When MnO2 [Fd-3m, cubic] is calculated with DFT (PBEsol) (remark: not the ground state), the mean atomic volume is 10.7 Å3/atom. As measured, MnO2 (P42/mnm) has a volume of 9.25 Å³/atom (diffraction).